Calculated properties

PBE+D3(BJ) gives zinc-blende gallium monophosphide (under biaxial strain of -2.4% in the (001) plane) a mean atomic volume of 20.0 Å³/atom. In experiments on unstrained GaP (F-43m), the volume is 20.24 Å³/atom (diffraction). GGA-PBEsol predicts that NaCl-type sodium hydride has a mean atomic volume of 13.8 Å³/atom. When NaH (Fm-3m) is measured, the volume is 14.53 Å³/atom (diffraction).